DFT results

[r²SCAN+SOC] tetragonal ordered Hf0.5Ti1.5Cu in P4mm: cell volume per atom = 16.0 A^3/atom
[HSE06] monoclinic Sn3Cd2O8 in C2/m, at 3 GPa: cell volume per atom = 13.3 A^3/atom
[r2SCAN] orthorhombic Al2SrO4 in Pnma: cell volume per atom = 10.2 A^3/atom [observed: Al2SrO4 (P21): volume = 13.71 Å³/atom (diffraction)]
[rev-vdW-DF2] orthorhombic ordered PtSe0.5S0.5 in Fmmm, -0.75% uniaxial strain along [100]: cell volume per atom = 20.4 A^3/atom
[PET-OMat-S (machine-learned potential)] CsNa2As in Fm-3m: cell volume per atom = 29.7 A^3/atom
[LDA] tetragonal Al3PdSr in I4mm: cell volume per atom = 20.0 A^3/atom
[LDA] rhombohedral MgKN3O6 in R3: cell volume per atom = 11.1 A^3/atom
[r²SCAN+rVV10] ZrRuFeSn in F-43m: cell volume per atom = 15.7 A^3/atom
[LAK] Sc2Se3 in Immm: cell volume per atom = 25.4 A^3/atom
[HSE12] tetragonal AgTaHf in P4/nmm: cell volume per atom = 19.1 A^3/atom
[LDA] tetragonal Zn2Pt3Mo in P4/mmm: cell volume per atom = 14.1 A^3/atom
[r²SCAN+D3(BJ)] cubic BN: cell volume per atom = 5.8 A^3/atom [observed: volume = 5.91 Å³/atom (diffraction)]
[PBEsol] Ga3AlAs2Sb2 in P3m1: cell volume per atom = 25.6 A^3/atom
[r2SCAN] orthorhombic Ni3YSi2 in Cmmm: cell volume per atom = 13.5 A^3/atom
[PET-OMAD-S (machine-learned potential)] rhombohedral Nb3Zr3N4 in R32: cell volume per atom = 13.1 A^3/atom
[r²SCAN+rVV10] orthorhombic In3SbP3As in Amm2: cell volume per atom = 25.4 A^3/atom